Calculated properties

In the lab, SiO2 (amorphous) shows an ionisation energy of 9.4 eV. We ran LDA on the (110) surface of stishovite (SiO2) (P42/mnm) (14.8 Å film) and found that its IP is 8.20 eV.
We ran PBEsol on tetragonal NbCo2Ni (P4/mmm, #123) and found that its unit cell dimension a is 3.641 Å and its c lattice constant is 3.511 Å.
When an As substitutional on Se (As_Se) (site 1 of 4) in a sheet of Sn2GeS2Se4 (25% As) is calculated with HSE06 (remark: doubtful), the calculated max. energy gap near EF is 0.367 eV, the total spin magnetic moment of the cell is 0.000 Bohr magnetons and the largest local magnetic moment (spin contribution) is 0.000 Bohr magnetons.
We ran PBE on AlGaO3 (P63/mmc) and found that its unit cell dimension a is 3.130 Å, its c lattice constant is 11.92 Å, its D_calc is 4.753 g/cc, its avg. NN distance rNN is 1.940 Å and its Al–neighbour distance averaged over the 6 closest atoms is 2.029 Å.
We ran AM05 on S substituting for Cl in K2PdCl6 (Fm-3m) (16.7% S) and found that its total spin magnetic moment of the cell is 1 Bohr magnetons and its largest local magnetic moment (spin contribution) is 0.822 Bohr magnetons.
We ran PBEsol on rhombohedral cesium dichloroiodide (CsICl2) (R-3m, #166) and found that its calculated max. energy gap near EF is 2.118 eV and its calculated energy gap between occupied and unoccupied states is 2.118 eV.
We ran r2SCAN on rhombohedral InGaNAs (R3m, #160) and found that its ΔEf is 0.11 eV/atom.
We ran r²SCAN+D3(BJ) on monoclinic Ga2AlAs3 (Pm, #6) and found that its hole effective mass (harmonic mean over directions) is 0.168 m_0.
We ran r²SCAN+rVV10 on the neutral Se vacancy (V_Se) in trigonal Mg3Zn3S5Se (P3m1, #156) (48-atom cell, from the pure elements) (remark: doubtful: it includes the strain energy of another functional's geometry) and found that its formation energy E_f is 3.97 eV.
When a 2D sheet of trigonal InAlSeTe (P3m1, #156) (3 layers) is calculated with PBE0@PBE, the calculated minimum direct band gap is 1.843 eV.
When a (11-20) film of TlBiTe2 (about 11 Å thick, with Lu for the outermost Bi) is calculated with r²SCAN+rVV10, the E_vac − E_CBM is 3.99 eV.
When a neutral Sn vacancy (site 7 of 9) in Sn9Si (Cm) (30-atom cell) is calculated with PBEsol, the average outward movement of the atoms coordinating the defect site is -0.631 Å and the maximum displacement of a host atom from its unrelaxed position is 0.675 Å.
When GeSi3C3Sn (Cm) is calculated with PBEsol, the bulk modulus is 150 GPa.
When orthorhombic MoWSi2O8 (Immm, #71) is calculated with PBEsol, the DOS within ~0.4 eV of EF is 0.271 states/eV per atom, the spin polarization near the Fermi level is 5.31 %, the largest local magnetic moment (spin contribution) is 0.476 Bohr magnetons and the mixing energy relative to MoSiO4 and WSiO4 in the Cmmm structure is -8.397 meV/atom.
Experiment gives bulk AlP (F-43m) a band gap of 2.5 eV. When the (110) surface of zinc-blende AlP (F-43m) (11.7 Å film) is calculated with PBE+D3(BJ), the calculated VBM–CBM gap is 1.24 eV.
When the (001) monoclinic RuPdSi2 surface (P2_1, #4) (9.4 Å film) is calculated with PBEsol, the avg. NN distance rNN is 2.410 Å, the vertical distance between the film's topmost and bottommost nuclei is 8.225 Å and the shortest nearest-neighbor distance is 2.388 Å.
When Y2Bi2Se3Te3 (Cm) is calculated with MACE-MPA-0+D3(BJ) (machine-learned potential), the shear modulus (VRH average) is 18.75 GPa, the VRH-averaged elastic modulus E is 47.89 GPa and the Poisson's ratio νH in the Hill approximation is 0.277.
When a Hg substitutional on In (Hg_In) (next to 1 In and 3 Se) in hexagonal In2SeS (P-6m2, #187) (25% Hg) is calculated with LDA, the calculated energy gap between occupied and unoccupied states is 0.000 eV.
When the neutral O vacancy (V_O) (3-fold site) in monoclinic NaCu7O4 (C2/m, #12) (24-atom cell) is calculated with PBEsol, the average outward movement of the atoms coordinating the defect site is -0.184 Å and the maximum displacement of a host atom from its unrelaxed position is 0.676 Å.
As measured, AgGaO2 (Pna21) has a volume of 13.59 Å³/atom (293 K, diffraction). When AgGaO2 (I-42d) is calculated with PBEsol, the volume is 13.4 Å³/atom.
We ran PBE on cubic Ta12Ga3Ge (Fm-3, #202) and found that its calculated VBM–CBM gap is 0.00 eV.
We ran r2SCAN on L12 Fe3Pt (remark: doubtful: it includes the strain energy of another functional's geometry) and found that its ΔEf is -0.16 eV/atom.
When a 2D sheet of rhombohedral GeBi2Te4 (R3m, #160) (1 layer) is calculated with r2SCAN (remark: doubtful: it includes the strain energy of another functional's geometry), the ΔEf is -0.17 eV/atom.
We ran PBE+D3(BJ) on a Sb substitutional on Si (Sb_Si) (site 1 of 3) in orthorhombic SnSi3O8 (Pmmm, #47) (1 in 9) (remark: doubtful: it includes the strain energy of another functional's geometry) and found that its substitution energy is 6.38 eV.
We ran r2SCAN on the (001) tetragonal Ag4WO4 surface (I4/mmm, #139) (9.7 Å film) and found that its IP is 5.41 eV.
When hexagonal carbon dioxide (CO2) (P6_222, #180) is calculated with GW (G₀W₀@PBEsol), the calculated VBM–CBM gap is 9.29 eV.
We ran PBE+D3(BJ) on monoclinic Bi2Nb2Te3Se5 (Pm, #6) and found that its volume is 27.6 Å³/atom.
We ran PBE+D3(BJ) on monoclinic GaB3N2P2 (Cm, #8) and found that its DOS within ~0.4 eV of EF is 0.092 states/eV per atom.
When orthorhombic Al3InPAs3 (Amm2, #38) is calculated with r2SCAN, the calculated VBM–CBM gap is 1.74 eV.
We ran r2SCAN on the (001) bcc potassium surface (15.6 Å film) (remark: doubtful: the k-mesh, or the interpolation on it, may be too coarse) and found that its DOS within ~0.2 eV of EF is 0.908 states/eV per atom.
When cubic Be4SeS3 (P-43m, #215) is calculated with BLYP, the volume is 15.7 Å³/atom.
When N substituting for O (site 2 of 6) in MgCdZn4O6 (P1) (1 in 12) is calculated with PBEsol (remark: doubtful: the moment doesn't fit the electron count, so bands are partly filled on this k-mesh), the total spin magnetic moment of the cell is 0.877 Bohr magnetons and the largest local magnetic moment (spin contribution) is 0.290 Bohr magnetons.